Calculated properties

Sn5(PO4)6 (R-3)
functional: r2SCAN
mean atomic volume: 13.4 A^3/atom

KCuMgCl₅ (C2/c)
functional: r²SCAN+U+rVV10
mean atomic volume: 24.4 A^3/atom

Rb2LaPaS4 (P2/m)
functional: r²SCAN+rVV10
mean atomic volume: 29.0 A^3/atom

TmRuGa₃ (Pm3̄m)
functional: r2SCAN
mean atomic volume: 16.9 A^3/atom
lab value: volume 17.09 Å³/atom (diffraction)

HoZn₃P₃ (P6₃/mmc)
functional: r2SCAN
mean atomic volume: 19.2 A^3/atom

Ba₄Se (Pm3̄m)
functional: r²SCAN+rVV10
mean atomic volume: 55.3 A^3/atom

C₃₄H₃₀O₈ (P1̄)
functional: r²SCAN+rVV10
mean atomic volume: 9.4 A^3/atom

CsGaTiO4 (Cm)
functional: r2SCAN
mean atomic volume: 18.9 A^3/atom